Calculated properties

At the r²SCAN+rVV10 level, a loss peak (mostly the O-H stretch of weakly hydrogen-bonded OH bonded to Si; the lower in wavenumber of 2 such) in the infrared difference spectrum (after less before, reacting groups only, field normal to the surface, 20 cm-1 line width) of the step O-H* + O-MoCl4* → (O)2MoCl3* + HCl (earlier: MoCl5 binds at O-H and loses Cl as HCl) on amorphous SiO₂ with 4.1 OH/nm² (cell area 1.5 nm²) (remark: not checked against measurements; one small patch, and a learned potential made the glass; the product may have lower forms) shows an infrared intensity lost (per cell, as that of one line of the same height) of 120 km/mol.

At the r²SCAN+rVV10 level, polar orthorhombic (Pca21) HfO₂ with Ba on 3.12% of the cation sites and compensating vacancies on 1.56% of the O sites (ε = +1% (biaxial), (001) film, Hf₃₁BaO₆₃ SQS supercell, uniform P reversal along the tetragonal-mediated path) (remark: the tetragonal structure is no minimum here, so the path may pass by others) shows a mean travel of the anions relative to the cations of 0.510 Å and an effective charge of an anion over its travel of -1.91 e.

According to HISS, H_i in a-In-Ga-Zn-O (In:Ga:Zn = 3:1:1) (remark: a learned potential made the glass; not checked against measurements; some of its traps are shallow in r2SCAN, and may ionise in a larger cell) has a standard deviation over sites of the energy as a hydroxyl beside two trapped electrons less that as a hydride (charge -1) of 0.43 eV.

According to r²SCAN+rVV10, a nonpolar o-phase (Pbcn) Hf₀.₅Zr₀.₅O₂ (100) film with 6 layers of metal ions and vacuum on both sides (indices defined for lattice constants 4.9, 5.7, 5.2 Å, hafnium and zirconium occupying alternate planes, double-sided adsorption with 1 H₂O per side in a 30 Å² cell) (remark: not checked against measurements) has a mean bond length in cation layer 1 (counted from the surface, mean of both faces) of 2.077 Å, a mean bond length in cation layer 2 (counted from the surface, mean of both faces) of 2.090 Å and a mean bond length in cation layer 3 (counted from the surface, mean of both faces) of 2.089 Å.

At the harmonic transition-state theory on optB88-vdW//rev-vdW-DF2 level, the reaction Ni(CH3CH(CH3)NC(CH3)NC(CH3)CH3)* → Ni* + CH3CH(CH3)NC(CH3)NC(CH3)CH3* on Ni-terminated δ-Ni2Si(100) (axes b < a < c) (remark: the same calculation in rev-vdW-DF2 missed its lab check on barriers) shows a log10 of the forward rate constant in s⁻¹ (200 °C) of 9.8, a log10 of the forward rate constant in s⁻¹ (300 °C) of 10.3, a log10 of the forward rate constant in s⁻¹ (400 °C) of 10.6 and a log10 of the backward rate constant in s⁻¹ (300 °C, per site at unit coverages) of 11.0.

At the rev-vdW-DF2 level, the ALD surface step Si₂H₆* + F* → SiH₃SiH₂* + HF* on Mo(110) with 7.1 nm⁻² of preadsorbed F (surface cell area 1.12 nm²) (remark: this method missed its lab check on clean surfaces' barriers; the layer rearranges into a higher form than its reference, and a lower one may exist; an adsorbed state may be short-lived; an adsorbate has partly split) shows a reverse activation barrier from the separately adsorbed products of 1.68 eV.

According to DD-r²SCAN, the Br_O defect in baddeleyite-type HfO₂ (lowest-energy configuration for each charge state) (remark: not checked against measurements) has a lowest principal value of the elastic dipole (positive if it expands the crystal) (charge +3, Fermi level at the valence band top) of 11.7 eV, a middle principal value of the elastic dipole (positive if it expands the crystal) (charge +3, Fermi level at the valence band top) of 13.7 eV and a highest principal value of the elastic dipole (positive if it expands the crystal) (charge +3, Fermi level at the valence band top) of 24.3 eV.

At the ωB97M-V without VV10//ωB97X-D3(BJ) level, gaseous GaMeEt (name: ethyl(methyl)gallium) shows a dipole moment of 0.52 D.

According to harmonic transition-state theory on optB88-vdW//rev-vdW-DF2, breakdown of CH₂NH already adsorbed on ruthenium (10-15) into CH₂* and NH* (remark: the same calculation in rev-vdW-DF2 missed its lab check on barriers) has a log10 of the forward rate constant in s⁻¹ (200 °C) of 1.0, a log10 of the forward rate constant in s⁻¹ (300 °C) of 3.1, a log10 of the forward rate constant in s⁻¹ (400 °C) of 4.6, a log10 of the backward rate constant in s⁻¹ (300 °C, per site at unit coverages) of -0.3 and a log10 of the reaction probability per collision from the gas (300 °C) of 0.0.

According to HSE06 + transition-state theory with a kT/h prefactor, a C DB with three Si nearest neighbours near the interface of SiO₂/4H-SiC, polar faces (0.8 Å into the 4H-SiC from interface 2, the C face, (000-1), of 4H-SiC against SiO2, total charge 0, reaction: C-H → bare C + H in a nearby bond) (remark: one path at one site in one model; this method missed its lab check) has a log10 of the zero-point-corrected forward rate per second (at 125 °C) of -31.4 and a log10 of the zero-point-corrected forward rate per second (at 400 °C) of -13.1.

At the PBE0-D3(BJ)//ωB97X-D3(BJ) level, an intermediate of the gas-phase ligand exchange AlCl3 + Al(N(CH3)2)3 → Al(N(CH3)2)Cl2 + Al(N(CH3)2)2Cl (2S+1 = 1, both reactant-side and product-side bonds present) (remark: not checked against measurements) shows an enthalpy at 298 K relative to the separated reactants of -211.1 kJ/mol.

At the PBEsol (partly with r²SCAN force constants) + T-matrix and Boltzmann transport level, the Ru_Ge defect in zincblende GeSi (ordered approximant, 1×10²⁶ neutral defects/m³) (remark: the same calculation in r2SCAN missed its lab check; from a small supercell, whose images affect the defect strongly; the real, disordered material conducts heat much less well) shows a mean phonon-defect scattering rate (0.5 THz) of 0.011 ns⁻¹, a mean phonon-defect scattering rate (1 THz) of 0.18 ns⁻¹, a mean phonon-defect scattering rate (1.5 THz) of 0.96 ns⁻¹, a mean phonon-defect scattering rate (2 THz) of 9.1 ns⁻¹, a mean phonon-defect scattering rate (3 THz) of 50 ns⁻¹ and a mean phonon-defect scattering rate (4 THz) of 47 ns⁻¹.

According to ωB97M-V//r²SCAN+rVV10, the reaction Al* + 3 F* + NH3(g) → Al vacancy + AlF2(NH2)(g) + HF(g) at a top Al atom (originally bonded to 5 F) on surface site with coordination number 5 on α-AlF₃(01-12) (1.92 nm² surface cell) (remark: r2SCAN+rVV10 missed its lab check on which materials etch) has an overall reaction energy per atom removed of 6.28 eV.

According to HSE06 + Boltzmann transport with a constant relaxation time, NaCu₄Sb₂ (R-3m) (r2SCAN lattice parameters and atomic positions) (remark: the same calculation in r2SCAN missed its lab check on Hall coefficients for a constant mean free path; the mean Hall coefficient's sign depends on the scattering that is assumed; so anisotropic that a polycrystal's value can lie far from the mean; numerically unsure, as it hardly conducts in one direction) has an ordinary weak-field Hall coefficient at 295 K (negative if electron-like) (field along a) of -0.257 ×10⁻¹⁰ m³/C, an ordinary weak-field Hall coefficient at 295 K (negative if electron-like) (field along c) of 4.68 ×10⁻¹⁰ m³/C and an ordinary weak-field Hall coefficient at 295 K (negative if electron-like) (averaged over directions) of 1.39 ×10⁻¹⁰ m³/C.

According to r²SCAN, an O atom (bonded to 1 In, 2 Ga and 1 Zn; 3.12 Å from the defect) at interstitial H (charge -1; as H on metal; nearest metals In at 1.9 Å, In at 2.0 Å, Zn at 2.2 Å, Ga at 3.2 Å and Zn at 3.3 Å) in low-density non-crystalline InGaZnO₄ (mass density 5.53 g/cm³) (remark: not checked against measurements; a learned potential made the glass; usually not the lowest form at this charge; without the cell's charged background, about 0.2 eV higher per unit of positive charge; with the core hole its sign may differ) has an initial-state O 1s binding-energy shift (relative to its element's mean in the defect-free film) of 0.30 eV and an initial-state O 1s binding-energy shift (relative to the same atom without the defect) of -0.09 eV.

According to r²SCAN, BaNiSn₃ (I4mm) has a lattice constant a of 4.833 Å and a lattice constant c of 10.974 Å. Experiment gives it a = 4.82 Å (single crystal, single-crystal X-ray diffraction).

At the transition-state theory on optB88-vdW//r²SCAN+rVV10 level, the reaction [C5H13O2Si]* + Ru(tmm)(CO)3 → [C5H13O2Si]Ru(tmm)(CO)2* + CO (Ru(tmm)(CO)3 = tricarbonyl(trimethylenemethane)ruthenium) at a full inhibitor layer of trimethoxy(propyl)silane (bound by Si(nPr)(OMe)3 → SiC5H13O2* + CH2O* + ½ H2; 2.0 per nm²) on bare W(110) (1.48 nm² cell, gas at 10 Pa) (remark: not checked against measurements; an unconfirmed saddle; with estimated vibrations) shows a log10 of the rate constant of the reaction from the adsorbed state in s⁻¹ (250 °C) of -4.5.

At the PBEsol ΔSCF on r²SCAN+rVV10 geometries level, a surface O atom (bonded to H and Zr, and to Si of the adsorbate; 0.5 Å above the adsorbate-free surface's top heavy atom) beside reacted SiH2Cl2 (split into SiH2 (on O) and 2 × Cl (on Zr)) on hydroxylated m-ZrO₂(-111) at a bridging OH coverage of 4.5 nm⁻² (adsorbed at a surface density of 0.75 × 10¹⁴ per cm²) (remark: its lab check passed, but had no case like this; other products may be lower) shows a core-level O 1s binding energy (from the vacuum level of the adsorbate-free surface, calibrated to one measured line) of 537.54 eV and a core-level O 1s binding-energy shift (relative to the substrate's own line) of 2.71 eV.

At the GGA-PBEsol level, the band of the umbrella of SiH3 bonded to N (mixed with the antisymmetric deformation of SiH3 bonded to N; one mode per cell) at the reacting site after the step N-H* + SiH3(NiPr2) → N-SiH3* + HNiPr2 on β-Si3N4(0001) with 6.0 NH2 and 6.0 NH per nm² (1.5 nm² cell) (remark: such values missed their lab check in r2SCAN+rVV10; the product may have lower forms) shows a harmonic wavenumber of 946 cm-1.

At the DFT-LDA level, Gd-substituted wurtzite Al₀.₇₅Sc₀.₂₅N (8.33% cation-site substitution) (no applied stress, one quasirandom Al₃₂Sc₁₂Gd₄N₄₈ supercell, single-domain homogeneous reversal by way of the h-BN-type structure) (remark: not checked against measurements) shows a switching barrier of 98.9 meV per formula unit and an energy of the reversed state relative to the start, with the dopants left in place of 14.9 meV per formula unit.

At the r²SCAN+rVV10 level, CF₄ adsorbate on Si(111) with a complete Si–H termination layer (undissociated, 0.87 molecules/nm²) (remark: not checked against measurements) shows an adsorption energy (negative if bound) of -0.13 eV.

According to r²SCAN, TaNiTe₂ (Pmna) (DFT structure at the r2SCAN level, a axis longest and c shortest) (remark: without dispersion, so weakly bound layers or chains may lie too far apart) has a ballistic conductance per area (across the (001) plane) of 0.314 ×10¹⁵ S/m², a ballistic conductance per area (across the (100) plane) of 0.110 ×10¹⁵ S/m², a ballistic conductance per area (across the (010) plane) of 0.0794 ×10¹⁵ S/m², a ballistic conductance per area (across the (110) plane) of 0.106 ×10¹⁵ S/m², a ballistic conductance per area (across the (101) plane) of 0.267 ×10¹⁵ S/m² and a ballistic conductance per area (across the (011) plane) of 0.261 ×10¹⁵ S/m².

At the GGA-PBEsol level, vacancy-compensated Cr-doped Hf₀.₅Zr₀.₅O₂ (monoclinic, P21/c) with 6.25% Cr on cation sites and 1.56% vacancies on O sites (0 GPa, Hf₁₅Zr₁₅Cr₂O₆₃ quasirandom supercell, single configuration) (remark: not checked against measurements) shows an energy relative to the polar Pca21 phase of -52.3 meV per formula unit.

At the r²SCAN+rVV10 level, the reaction Hf(NMe2)4 → Hf(NMe2)3* + NMe2* (Hf(NMe2)4 = tetrakis(dimethylamido)hafnium) at a full inhibitor layer of ethanol (bound by EtOH → C2H5O* + ½ H2; 4.7 per nm²), less one molecule per cell, on bare Cu(111) (1.48 nm² cell) (remark: not checked against measurements; a product has no bond to the surface, and might desorb; includes a rearrangement of the surface; the inhibitors move aside, over an unknown barrier) shows a reaction energy (from the separated reactants to the adsorbed products) of -1.03 eV.